Within r²SCAN, V3W (Immm) is found to have a near-Fermi-level density of states (DOS, window half-width ≈ 0.2 eV) of 1.285 states/eV per atom and a mean carrier speed at the Fermi energy of 3.644 10⁵ m/s. AgCuAl2O4 (No. 187) was studied in HSE, where its theoretical minimum direct energy gap equals 3.460 eV, its Hill shear modulus equals 69.39 GPa, its isotropic Young's modulus in the Voigt–Reuss–Hill (VRH) scheme equals 184.1 GPa, its single-crystal elastic constant C11 equals 310.3 GPa, its single-crystal elastic constant C12 equals 83.66 GPa and its single-crystal elastic constant C13 equals 74.78 GPa. Within r²SCAN, SrBa3Ge2O6 (No. 164) ((10-10)-plane biaxial strain: +1%) (remark: doubtful) is found to have a m_e* of 1.01 m₀. Within GGA-PBEsol, NbTi3Li2O8 (No. 212) is found to have a Poisson's ratio (Voigt–Reuss–Hill average) of 0.304, an isotropic aggregate V_P of 7.149 km/s, a polycrystalline shear wave velocity of 3.792 km/s and a θ_D^el of 572.6 K. FeRe5 (No. 65) (at the lattice parameters of Mn5Fe) was studied in HSE, where its theoretical energy gap equals 0.00 eV. SnGeSeTe (No. 6) ((001) in-plane biaxial strain of +3%, no out-of-plane cell relaxation) was studied in r2SCAN+rVV10, where its theoretical minimum direct energy gap equals 0.910 eV. Ni3Ti (No. 11) was studied in MACE-MPA-0 (machine-learned potential) (remark: without LO-TO splitting), where its highest phonon wavenumber at q = 0 (without LO–TO splitting) equals 242 cm-1. Within MACE-MPA-0 (machine-learned potential), BeO (No. 136) (uniaxial [100] strain of -2%) is found to have a mean atomic volume of 7.2 Å³ per atom. In the lab, unstrained BeO (P42/mnm) shows a volume of 6.97 Å³/atom (diffraction). Within LAK, Bi2GaZr3Hf3 (No. 189) ((11-20)-plane biaxial strain: +4.5%) is found to have a near-Fermi-level density of states (DOS, window half-width ≈ 0.2 eV) of 0.266 states/eV per atom. Within r2SCAN+D3(BJ)-ATM, Ag2Cu2Rh3 (No. 63) is found to have a theoretical energy gap of 0.00 eV. Ga4In3SbAs6 (No. 8) ((001)-plane biaxial strain: +1%) was studied in GGA-PBEsol, where its theoretical energy gap equals 0.00 eV. Within EAM (force field), Cu4Ti3 (No. 139) ((001)-plane biaxial strain: +1.2%) is found to have a mean atomic volume of 14.5 Å³ per atom. As measured, unstrained Cu4Ti3 (I4/mmm) has a volume of 13.86 Å³/atom (diffraction).